cation-ordered wurtzite Zn₃WN₄ was studied in WC, where its calculated widest gap near the Fermi level equals 2.663 eV and its calculated gap between filled and empty levels equals 2.663 eV. As measured, Zn3WN4 (Pmn21) has a band gap of 4.0 eV (powder, diffuse reflectance).
Within hybrid DFT (HSE06), an Al-on-Cd substitution (Al_{Cd}) (site 1 of 6) in MgCd₆Te₇ (R3m) (1 in 18) is found to have a calculated widest gap near the Fermi level of 1.222 eV and a calculated gap between filled and empty levels of 0.000 eV.
Zn2PBr (I-42d) was studied in hybrid DFT (HSE06), where its calculated widest gap near the Fermi level equals 2.844 eV and its calculated gap between filled and empty levels equals 2.844 eV.
ScTaO₄ (Pmn2₁) was studied in r2SCANh, where its calculated widest gap near the Fermi level equals 5.581 eV and its calculated gap between filled and empty levels equals 5.581 eV.
A neutral Pb vacancy (V_{Pb}) (site 2 of 6) in Pb₈Se₃Te₅ (Pmm2) (32-atom cell) was studied in hybrid DFT (HSE06), where its calculated widest gap near the Fermi level equals 0.933 eV and its calculated gap between filled and empty levels equals 0.000 eV.
Within DSH, a P-on-O substitution (P_{O}) (site 5 of 6) in Bi₂Ti₄O₁₁ (P1̄) (1 in 22) is found to have a calculated widest gap near the Fermi level of 1.789 eV, a calculated gap between filled and empty levels of 1.789 eV, a net spin moment of the cell of 1 μB and a largest spin moment on one atom of 0.308 μB. When undoped Bi2Ti4O11 (monoclinic, C2/c) is measured, the optical gap is 3.24 eV (powder, UV-Vis diffuse reflectance).
A neutral O vacancy in a sheet of ScOBr (24-atom cell) was studied in hybrid DFT (HSE06), where its calculated widest gap near the Fermi level equals 2.359 eV and its calculated gap between filled and empty levels equals 2.170 eV.
Sr3Sn2O7 (Cmcm) was studied in DFT (r2SCAN), where its calculated widest gap near the Fermi level equals 3.103 eV and its calculated gap between filled and empty levels equals 3.103 eV.
Within PBE0, a Se-on-N substitution (Se_{N}) (site 3 of 3) in Y₂C₃N₆ (C2/m) (1 in 18) is found to have a calculated widest gap near the Fermi level of 2.567 eV, a calculated gap between filled and empty levels of 2.567 eV, a net spin moment of the cell of 1 μB and a largest spin moment on one atom of 0.123 μB.
Within hybrid DFT (HSE06), a Pd-on-Ge substitution (Pd_{Ge}) in α-PbO2-type GeO₂ (1 in 8) is found to have a calculated widest gap near the Fermi level of 3.493 eV and a calculated gap between filled and empty levels of 3.493 eV. Experimentally, undoped GeO2 (rutile, P42/mnm) has a band gap of 4.68 eV.
Within HISS, a neutral O vacancy (V_{O}) in RaPdO₃ (P6₃mc) (30-atom cell) is found to have a calculated widest gap near the Fermi level of 1.767 eV and a calculated gap between filled and empty levels of 1.767 eV.
A neutral N-on-Cl antisite defect (N_{Cl}) in BaN₃Cl (P2₁/m) (30-atom cell) was studied in optB88-vdW (remark: doubtful), where its calculated widest gap near the Fermi level equals 1.834 eV.
Within DFT (r2SCAN), Rb₄AuI₂Cl (P2/m) is found to have a calculated widest gap near the Fermi level of 3.727 eV and a calculated gap between filled and empty levels of 3.727 eV.
Within r2SCAN+rVV10, a neutral O vacancy (V_{O}) (site 6 of 6) in SrPbTi₂O₆ (C2/m) (40-atom cell) is found to have a calculated widest gap near the Fermi level of 1.558 eV and a calculated gap between filled and empty levels of 1.119 eV. Experiment gives Pb0.5Sr0.5TiO3 (alloy) an optical gap of 3.55 eV (film).
A Se-on-O substitution (Se_{O}) in rhombohedral KNbO₃ (R3m) (1 in 21) was studied in PBE0, where its calculated widest gap near the Fermi level equals 3.299 eV and its calculated gap between filled and empty levels equals 3.299 eV.
A Hf-on-Zr substitution (Hf_{Zr}) in half-Heusler ZrRhSb (1 in 8) was studied in hybrid DFT (HSE06), where its calculated widest gap near the Fermi level equals 1.580 eV and its calculated gap between filled and empty levels equals 1.580 eV.
A neutral Se vacancy (V_{Se}) (site 5 of 6) in Cd₅ZnSe₆ (P1) (24-atom cell) was studied in DD-RSH-CAM, where its calculated widest gap near the Fermi level equals 2.095 eV and its calculated gap between filled and empty levels equals 2.095 eV.
Within TPSS, Sc₃Al₂N₅ (R3̄m) is found to have a calculated widest gap near the Fermi level of 0.480 eV and a calculated gap between filled and empty levels of 0.480 eV.
Within hybrid DFT (HSE06), a Ge-on-P substitution (Ge_{P}) in Ga₄Al₂PAs₅ (R3) (1 in 4) is found to have a calculated widest gap near the Fermi level of 1.533 eV and a calculated gap between filled and empty levels of 0.000 eV.
Within hybrid DFT (HSE06), Sn substituting for Nb in Ba2LaNbO6 (C2/m) (16.7% Sn) is found to have a calculated widest gap near the Fermi level of 4.536 eV, a calculated gap between filled and empty levels of 0.154 eV, a net spin moment of the cell of 1 μB and a largest spin moment on one atom of 0.168 μB.
An In-on-Sn substitution (In_{Sn}) in IrSnSe (P2₁/c) (1 in 12) was studied in hybrid DFT (HSE06), where its calculated widest gap near the Fermi level equals 0.803 eV and its calculated gap between filled and empty levels equals 0.000 eV.
A neutral K vacancy (V_{K}) in Rb₃KAg₂P₂ (Pm) (32-atom cell) was studied in HISS, where its calculated widest gap near the Fermi level equals 1.626 eV, its net spin moment of the cell equals 1 μB and its largest spin moment on one atom equals 0.227 μB.
Within hybrid DFT (HSE06), a Co-on-Fe substitution (Co_{Fe}) in Ca₂LaFeO₆ (R3̄) (1 in 4) (remark: not the ground state; doubtful) is found to have a calculated widest gap near the Fermi level of 1.966 eV.
S substituting for As in Ga4NP2As (Pmm2) (1 in 4) was studied in hybrid DFT (HSE06), where its calculated widest gap near the Fermi level equals 0.907 eV and its calculated gap between filled and empty levels equals 0.000 eV.
Within RS-DDH, Li₄Cl₃Br (Pm3̄m) is found to have a calculated widest gap near the Fermi level of 8.639 eV and a calculated gap between filled and empty levels of 8.639 eV.
K₂Mg₂AsBi (P4mm) was studied in hybrid DFT (HSE06), where its calculated widest gap near the Fermi level equals 1.195 eV and its calculated gap between filled and empty levels equals 1.195 eV.
Within hybrid DFT (HSE06), a Pb-on-Au substitution (Pb_{Au}) in AuCuIn₂Te₄ (I4̄2m) (1 in 5) is found to have a calculated widest gap near the Fermi level of 0.408 eV and a calculated gap between filled and empty levels of 0.000 eV.
Within DFT (r2SCAN), Ge substituting for As in Co2AsO4Cl (P21/m) (1 in 4) is found to have a calculated widest gap near the Fermi level of 0.902 eV and a calculated gap between filled and empty levels of 0.000 eV.
Within hybrid DFT (HSE06), a neutral Se vacancy (V_{Se}) (site 1 of 4) in a sheet of In₇GaSe₈ (32-atom cell) is found to have a calculated widest gap near the Fermi level of 1.235 eV and a calculated gap between filled and empty levels of 1.235 eV.
A neutral Cs-on-K antisite defect (Cs_{K}) in CsK₂ScP₂O₈ (P3̄m1) (28-atom cell) was studied in B3PW91, where its calculated widest gap near the Fermi level equals 6.330 eV and its calculated gap between filled and empty levels equals 6.330 eV.
An Ag-on-Si substitution (Ag_{Si}) in chalcopyrite MgSiAs₂ (1 in 16) was studied in vdW-DF2 (remark: doubtful: the moment doesn't fit the electron count, so bands are partly filled on this k-mesh), where its calculated widest gap near the Fermi level equals 0.444 eV and its calculated gap between filled and empty levels equals 0.000 eV. In the lab, undoped MgSiAs2 (I-42d) shows a band gap of 1.83 eV.
Within DFT (PBEsol), a Zn-on-Al substitution (Zn_{Al}) in CuAlCl₄ (I4̄) (1 in 5) is found to have a calculated widest gap near the Fermi level of 3.054 eV and a calculated gap between filled and empty levels of 0.000 eV. As measured, undoped CuAlCl4 (P-42c) has an optical gap of 4.3 eV (powder, diffuse reflectance edge).